Calculated properties

formula, symmetry, case, method, remark, result, lab value
cubic AlGa₃Sb₄, P-43m, -2.4% uniaxial strain parallel to [111], GGA-PBE, -, length of lattice vector a 6.192 Å; calculated density 5.062 g/cm^3; ⟨dNN⟩ 2.660 Å; shortest Sb nearest-neighbour distance 2.659 Å; d_max from Sb to its first coordination shell 2.690 Å; average transverse strain 0.532 %, -
trigonal Cu₄InGa₃O₈, P-3m1, shear strain of +2.25% between the [11-20] and [0001] directions, GGA-PBEsol, -, calculated Eg (direct) 1.130 eV, -
orthorhombic CaMnO₃, Pnma, ferromagnetic, r²SCAN, -, cell volume per atom 10.4 A^3/atom, -
orthorhombic CdZn₂O₃, Imm2, (100) in-plane biaxial strain of -0.75%, GGA-PBE, -, d_max from Zn to its first coordination shell 2.014 Å; ε⊥ (normal to the (100) plane) 0.767 %, -
GeSn₂S₃Se₃, -, two-dimensional (2D) nanosheet, MS2, doubtful, ionization potential (IP) 6.49 eV, -
Pd6GeSi2, P-6, at 6 GPa, PW91, -, N(E) within ~0.2 eV of EF 0.236 states/eV per atom, -
In2Ga2AsSb3, Cm, +1% biaxial strain in the (001) plane, GGA-PBEsol, -, d_max from Ga to its first coordination shell 2.685 Å; ε⊥ (normal to the (001) plane) -0.867 %, -
cubic VN, Fm-3m, in the unit cell of NbN, GGA-PBEsol, -, magnetic moment 0.47 μB per atom, -
tetragonal SnSi₄Ge₅, I-4m2, +0.5% uniaxial strain parallel to [110], GGA-PBEsol, -, cell volume per atom 22.6 A^3/atom, -
orthorhombic W₆Mo, Fmmm, -, GGA-PBEsol, -, length of lattice vector a 3.149 Å; lattice constant b 4.450 Å; unit cell dimension c 31.22 Å; calculated density 18.20 g/cm^3; ⟨dNN⟩ 2.724 Å; shortest W nearest-neighbour distance 2.721 Å, -
PbS, F-43m, -, r²SCAN+rVV10, -, calculated bandgap energy 0.84 eV, "PbS (phase not stated): band gap 0.4 eV (298 K, depends on assumed effective masses, p-n junction measurements)"
ScInGaN3, C2/c, -, GGA-PBE, -, ΔEf -0.44 eV/atom, -
B2 ZrRu, -, at a pressure of 12 GPa, MACE-MPA-0 (machine-learned potential), -, cell volume per atom 16.7 A^3/atom, ZrRu (Pm-3m) at ambient pressure: volume 17.16 Å³/atom (diffraction)
monoclinic Ge₅STe₄, Cm, -, DFT-LDA, -, effective mass of electrons 0.23 mₑ, -
rhombohedral Zn₆HgTe₇, R3m, -, PET-OMAD-S (machine-learned potential), -, bulk modulus K 47 GPa, -
rhombohedral MgMn₄O₈, R-3m, -, GGA-PBEsol, -, ΔEf -1.87 eV/atom, -
orthorhombic TaSb₂VO₁₀, Amm2, -, GGA-PBEsol, -, calculated density 4.739 g/cm^3; ⟨dNN⟩ 1.840 Å; length of lattice vector a 6.936 Å; lattice constant b 6.894 Å; unit cell dimension c 9.314 Å; average Sb-site bond length (5 nearest neighbors) 1.935 Å, -
hexagonal Rb₂VCS, P-6m2, -, PET-OMat-S (machine-learned potential), without LO-TO splitting, highest Γ-point phonon frequency 473 cm^-1, -
tetragonal CuGa₅Se₈, P-42m, -3.6% uniaxial strain parallel to [110], GGA-PBEsol, -, calculated Eg (direct) 0.418 eV, -
trigonal Ti₂SSe₂Te, P3m1, -, rev-vdW-DF2, -, ΔEf -1.03 eV/atom, -
orthorhombic Ti₂PtPdSi₂, Pmn2₁, -, r²SCAN, -, length of lattice vector a 3.785 Å; lattice constant b 6.346 Å; unit cell dimension c 7.366 Å; calculated density 8.511 g/cm^3; ⟨dNN⟩ 2.479 Å; shortest Ti nearest-neighbour distance 2.641 Å, -
Cd2SSe, P4/mmm, +1.6% uniaxial strain along [001], r²SCAN+D4, -, cell volume per atom 21.5 A^3/atom, -
hexagonal HfNi₆Ge₃Si₃, P-6m2, (0001) in-plane biaxial strain of -1.5%, GGA-PBEsol, -, N(E) within ~0.4 eV of EF 0.570 states/eV per atom; strain-induced change in total energy 6.786 meV per atom; mean biaxial stress (tension positive) -5.477 GPa, -
cubic V₆PtPd, Pm-3, (001) in-plane biaxial strain of -0.75%, MACE-MPA-0 (machine-learned potential), -, cell volume per atom 13.7 A^3/atom, -